crystal, symmetry, case, lab value, method, remark, result
wurtzite BN, -, "+3% strain along [0001], no Poisson relaxation", unstrained BN (phase not stated): static permittivity = 7.1, r2SCAN meta-GGA, -, static k value 7.1
ReSTe, P63mc, -, -, DFT-LDA, -, density of states within about 0.2 eV of the Fermi energy 0.767 states/eV per atom; Voigt–Reuss–Hill shear modulus 37.62 GPa; VRH-averaged elastic modulus E 95.74 GPa; c11 165.6 GPa; c12 45.41 GPa; c13 41.16 GPa
WMoSe2Te2, P3m1, +2.25% isotropic strain within the (0001) plane, -, DFT (PBEsol), doubtful, average electron effective mass 0.53 m_0
InAl2Bi3, P3m1, -, -, B3PW91, -, calculated bandgap 0.00 eV
CuGaW2O8, P2, -1.2% uniaxial strain along [001], -, DFT (PBEsol), -, calculated bandgap 0.64 eV
HfSi2N4, Cc, at 6 GPa, -, DFT (PBEsol), -, maximum first-shell N–neighbour separation r_max 1.891 Å; relative volume change -2.894 %
YMn6Sn6, P6/mmm, "+2.4% strain along [0001], no Poisson relaxation", -, DFT (PBE), -, total magnetic moment per atom 1.03 μ_B/atom
RuCoNiSi6, Imm2, -1% biaxial strain in the (001) plane, -, PET-OMat-S (machine-learned potential), -, volume per atom 13.7 Å^3/atom
TiWS3Se, P3m1, -, -, r2SCAN meta-GGA, doubtful, density of states within about 0.2 eV of the Fermi energy 0.232 states/eV per atom
TiSeTe, P-6m2, -, -, PBE+D3(BJ), -, ΔHf -0.77 eV atom⁻¹
Sn2PbSi, Pmm2, -, -, LAK, doubtful, density of states within about 0.2 eV of the Fermi energy 0.083 states/eV per atom
TiSi3C4, P3m1, -, -, GFN1-xTB (tight binding), -, volume per atom 11.3 Å^3/atom
moissanite-6H (SiC), -, "biaxially strained by +2.4% in the (11-20) plane, cell otherwise fixed", -, GFN1-xTB (tight binding), -, E_strained − E_unstrained 19.70 meV per atom; half-trace of the in-plane stress tensor (compression negative) 11.08 GPa
ScCu2PS2, I4/mmm, "-3% strain along [100], no Poisson relaxation", -, optB86b-vdW, -, density of states within about 0.2 eV of the Fermi energy 0.701 states/eV per atom
tetragonal HfO2, -, -3.6% isotropic strain within the (100) plane, unstrained HfO2 (phase not stated): smallest direct gap = 5.9 eV, HSE06@PBE, -, calculated smallest direct gap 6.248 eV
Mg2CdZnO4, P3m1, +2.4% isotropic strain within the (11-20) plane, -, HSE06@PBE, -, calculated smallest direct gap 2.023 eV
CsCl-type TiRu, -, at 6 GPa, -, DFT (PBE), without LO-TO splitting, highest phonon wavenumber at q = 0 (without LO–TO splitting) 232 1/cm
LaAl3O6, P3m1, -, -, DFT (PBEsol), -, ΔHf -2.68 eV atom⁻¹
TaWC2, R-3m, +1.6% uniaxial strain along [1-100], -, DFT (PBE), -, "density of states within about 0.2 eV of the Fermi energy 0.375 states/eV per atom; average vF 7.339 10⁵ m/s; E_strained − E_unstrained 4.050 meV per atom; uniaxial stress (+ tensile, − compressive) 7.255 GPa"
Cd4SSeTe2, Pm, -2.4% biaxial strain in the (001) plane, -, r2SCAN meta-GGA, -, calculated smallest direct gap 0.538 eV
Ni6As2P, P-6, -, -, DFT (PBE), -, density of states within about 0.2 eV of the Fermi energy 0.652 states/eV per atom
KRbMn2F6, Fm-3m, +1.5% isotropic strain within the (001) plane, -, DFT (PBE), -, total magnetic moment per atom 0.00 μ_B/atom
KBiZr2O6, P4/mmm, -, -, MACE-MPA-0+D3(BJ) (machine-learned potential), -, volume per atom 14.4 Å^3/atom
rutile MgF2, P4_2/mnm, -, highest zone-centre phonon = 515 cm⁻¹ (polarized Raman scattering at room temperature), PET-OMAD-S+D3(BJ) (machine-learned potential), without LO-TO splitting, highest phonon wavenumber at q = 0 (without LO–TO splitting) 514 1/cm